Calculated properties

* CrFe2Ni (No. 99): DFT (PBE) atomic volume 11 Å³/atom
* Tl3SbS3 (No. 160), +2.25% uniaxial strain along [11-20], other dimensions held: DFT (PBEsol) total energy per atom referenced to zero strain 1.513 meV atom⁻¹, σ_uniaxial (tensile > 0) 0.759 GPa
* TiCo2NiSi2 (No. 26), +3% uniaxial strain along [100], other dimensions held: DFT (PBE) density of states within about 0.4 eV of the Fermi energy 0.726 states/eV per atom
* VPtSi (No. 189): r2SCAN+rVV10 (remark: not the ground state) density of states within about 0.2 eV of the Fermi energy 0.539 states/eV per atom, spin polarization P close to the Fermi level 7.46 %, maximum spin magnetic moment on a single atom 1.458 Bohr magnetons
* RbSrLaTeO6 (No. 216), +0.8% biaxial strain in the (111) plane: PET-OMAD-S (machine-learned potential) (remark: doubtful: the cells may differ in a second way, such as a distortion that only some of them made, so their differences needn't come from the stated change) atomic volume 16 Å³/atom
* AlNi (R-3m): DFT (r2SCAN) density of states within about 0.2 eV of the Fermi energy 0.374 states/eV per atom, mean magnitude of the group velocity on the Fermi surface 6.710 10⁵ m/s
* YSiGeNbO8 (No. 119): RPBE theoretical bandgap 3.1 eV
* InGaSeTe (R3m): PET-OMat-S (machine-learned potential) (remark: doubtful: it includes the strain energy of another functional's geometry) enthalpy of formation -0.4 eV per atom
* ordered TaAs0.5P0.5 (No. 44), -0.8% biaxial strain in the (100) plane: MACE-MPA-0 (machine-learned potential) total energy per atom referenced to zero strain 2.457 meV atom⁻¹, avg. in-plane stress (+ = tension) -3.028 GPa
* BAlAsN (No. 156): hybrid DFT (HSE06) theoretical bandgap 1.2 eV
* Pb4S2SeTe (R3m): DFT (PBEsol) (remark: doubtful) CBM effective mass 0.14 m0
* LuAuGe (P63mc), +1.5% uniaxial strain along [11-20]: revPBE (remark: doubtful) density of states within about 0.2 eV of the Fermi energy 0.149 states/eV per atom
* ordered Mg0.5Zn0.5O (No. 166): PBE+D3(BJ) theoretical Eg (direct) 2.957 eV [experiment: Mg0.5Zn0.5O (alloy, P63mc): band gap 4.5 eV (film)]
* B2 ScAl (Pm-3m), -1% biaxial strain in the (001) plane: DFT (PBEsol) (remark: without LO-TO splitting) highest phonon wavenumber at q = 0 (without LO–TO splitting) 293 1/cm
* YScAlN3 (No. 44), +1.2% biaxial strain in the (001) plane: mBJ (remark: doubtful) CBM effective mass 0.41 m0
* CuSn4 (No. 68), +1% biaxial strain in the (001) plane: DFT (LDA) (remark: doubtful) density of states within about 0.2 eV of the Fermi energy 0.405 states/eV per atom
* Cd5S3SeTe (Imm2), at 8 GPa: DFT (PBE) longest S bond length in the first coordination shell 2.487 Å, volumetric strain -11.85 %
* ordered AlP0.5As0.5 (No. 160): PBE+D4 enthalpy of formation -0.5 eV per atom
* Sn2Si5Ge7 (No. 44), Imm2 order with 48% unlike pairs: DFT (PBEsol) energy difference ΔE with respect to the Imm2 arrangement having 29% dissimilar-atom pairs -5.662 meV atom⁻¹
* MgSiPAs (R3m), +1.5% biaxial strain in the (0001) plane: PBE+D3(BJ) atomic volume 23 Å³/atom
* Hf2Zr3N5 (C2/m), +1.5% shear strain between [001] and [010]: DFT (r2SCAN) density of states within about 0.2 eV of the Fermi energy 0.309 states/eV per atom
* WReS2Se2, sheet: PET-OMat-S (machine-learned potential) enthalpy of formation -0.5 eV per atom
* CdI2, isolated sheet, -1.5% biaxial strain in its plane: DFT (PBEsol) (remark: without LO-TO splitting) highest phonon wavenumber at q = 0 (without LO–TO splitting) 152 1/cm
* CoB (No. 62), -2.4% uniaxial strain along [010]: DFT (PBE) longest Co bond length in the first coordination shell 2.134 Å, mean transverse strain ε_trans 0.851 %